1. Zn2P2S6 (space group #12): MS2 formation enthalpy -0.4 eV atom⁻¹
2. α-Sc: rVV10 magnetic moment per atom 0.0 μB per atom
3. brannerite-type MgV2O6 (space group #12): r²SCANh length of lattice vector a 9.293 Å, b-axis lattice constant 3.434 Å, lattice constant c 6.780 Å, lattice parameter β 110.82 deg; vs measured: a = 9.279, b = 3.502, c = 6.731 Å (powder, X-ray diffraction, on the paper's own axes)
4. D022 VAl3: HSE06 volume 14 Å³ per atom
5. rhombohedral B4C: PBE formation enthalpy 0.0 eV atom⁻¹; vs measured: formation enthalpy -71.13 kJ/mol, or -0.1474 eV/atom (298 K)
6. GdN (space group #225): vdW-DF3-opt2 μ_spin(Gd) 6.86 μB; vs measured: GdN (Fm-3m): ordered moment 7 μB (film, 79.4 nm, for Gd, SQUID saturation magnetisation)
7. Ti3GeC2 MAX phase: rev-vdW-DF2 bulk modulus K 183 GPa; vs measured: bulk modulus 179 GPa (anvil cell compression)
8. δ-YH2 (space group #225): r²SCANh length of lattice vector a 5.197 Å; vs measured: a = 5.205 Å
9. rock-salt BaTe (space group #225): PBE0 volume 44 Å³ per atom; vs measured: volume 42.62 Å³/atom (diffraction)
10. NiWO4 (space group P2/c): vdW-DF3-opt2 theoretical VBM–CBM gap 1.0 eV; vs measured: band gap 3.0 eV (monoclinic wolframite, powder, 300 K, optical absorption)
11. NaCl-type YbTe: PBEsol length of lattice vector a 6.149 Å; vs measured: a = 6.353 Å (NaCl type)
12. Hg3AsS4Br (space group #186): BEEF-vdW length of lattice vector a 7.650 Å, lattice constant c 10.135 Å; vs measured: a = 7.43, c = 9.364 Å (hexagonal)
13. layered LiCoO2 (space group #166), r2SCAN+U relaxed structure: CAM-B3LYP theoretical VBM–CBM gap 7.7 eV
14. Ce3Al (space group P63/mmc): PBE0 volume 30 Å³ per atom; vs measured: volume 29.27 Å³/atom (diffraction)
15. pyrite-type PtSb2 (space group Pa-3): r²SCAN+D4 theoretical VBM–CBM gap 0.0 eV; vs measured: band gap 0.1 eV (indirect, approximate, optical absorption)
16. santarosaite (CuB2O4): r²SCAN+D3 theoretical lowest direct bandgap 1.45 eV; vs measured: optical gap 3.8 eV (onset of charge-transfer absorption; weaker crystal-field absorption at 1.35-2.5 eV)
17. BeI2 (space group I41/acd): revPBE (remark: it relaxed far from the starting structure) formation enthalpy -0.6 eV atom⁻¹; vs measured: BeI2 (phase not stated): formation enthalpy -192.5 kJ/mol, or -0.665 eV/atom (298.15 K)
18. Hg2SO4 (space group #13): r2SCAN volume 17 Å³ per atom; vs measured: volume 16.59 Å³/atom (295 K, diffraction)
19. cubic Laves phase GdAl2: BEEF-vdW isotropic modulus of rigidity 62.0 GPa, isotropic Young's modulus 147 GPa, polycrystalline Poisson's ratio ν 0.184, single-crystal elastic constant C11 166 GPa, single-crystal elastic constant C12 33.1 GPa, single-crystal elastic constant C13 33.1 GPa; vs measured: C11 161 GPa, C12 34.92 GPa (4 K, measured elastic constants)
20. alpha-KNO3 (space group #62): B3LYP total (electronic + ionic) dielectric constant 5; vs measured: static permittivity 5 (293 K)
21. Cu2MnAl Heusler alloy: optB86b-vdW μ_spin(Mn) 3.32 μB; vs measured: ordered moment 4 μB (Heusler, for Mn)
22. BiTeI (space group #156): PBEsol length of lattice vector a 4.338 Å, lattice constant c 6.874 Å; vs measured: a = 4.31, c = 6.83 Å (CdI2 type (C6))
23. NaClO3 (space group #198): optB86b-vdW length of lattice vector a 6.560 Å; vs measured: a = 6.58 Å (G0_1 (NaClO3 type), diffraction)
24. monazite-type SrCrO4: PBE+D3 theoretical VBM–CBM gap 2.8 eV; vs measured: band gap 2.44 eV (powder, UV-visible diffuse reflectance)